Simulation summary

Calculations on Ag3NaGe2S6 (space group P1, no. 1) with DFT-PBE yield an average volume per atom of 23.7 A^3/atom. Calculations on NiPd2Co (space group R3m, no. 160) with EAM (force field) yield an average volume per atom of 13.2 A^3/atom. With GFN1-xTB (tight binding), we obtain for ordered Si0.5Sn0.125Ge0.375 (space group P-43m, no. 215) an average volume per atom of 24.0 A^3/atom. Calculations on Ta2O5 (space group Cmmm) with MACE-MPA-0 (machine-learned potential) yield an average volume per atom of 14.2 A^3/atom. Experiment gives Ta2O5 (Pmmm) a volume of 12.73 Å³/atom (diffraction). With DFT-r2SCAN, we obtain for Li3Tl2KI3Br3 (space group Cm, no. 8) an average volume per atom of 31.5 A^3/atom. Calculations on Hg2Na (space group P6/mmm, no. 191) with DFT-PBE yield an average volume per atom of 25.8 A^3/atom. Experiment gives it a volume of 23.58 Å³/atom (diffraction). Calculations on CdHg2Te3 (space group C2, no. 5) with PET-OMAD-S (machine-learned potential) yield an average volume per atom of 30.1 A^3/atom. With DFT-PBEsol, we obtain for ordered Cd0.5Hg0.5Te (space group P-4m2, no. 115) an average volume per atom of 34.4 A^3/atom. Calculations on Mg3TeO6 (space group R-3) with DFT-PBEsol yield an average volume per atom of 11.1 A^3/atom. Calculations on InSc3Y2N6 (space group Cm, no. 8) with DFT-PBE yield an average volume per atom of 12.9 A^3/atom. Calculations on ordered Ge0.7Sn0.2Si0.1 (space group Imm2, no. 44) with DFT-PBE yield an average volume per atom of 26.0 A^3/atom. Calculations on HfTiNbN3 (space group Imm2) with PET-OMat-S (machine-learned potential) yield an average volume per atom of 10.9 A^3/atom. Calculations on Cd2SSe (space group P4/nmm) with DFT-r2SCAN yield an average volume per atom of 21.7 A^3/atom. Calculations on Pb4SnSe5 (space group I4/mmm) with DFT (LDA) yield an average volume per atom of 27.1 A^3/atom. Calculations on In2GaLi3O6 (space group C2/m, no. 12) with PBE+D3(BJ) yield an average volume per atom of 10.3 A^3/atom. Calculations on Zn3SSeTe (space group P3m1, no. 156) with Stillinger-Weber (force field) yield an average volume per atom of 23.9 A^3/atom.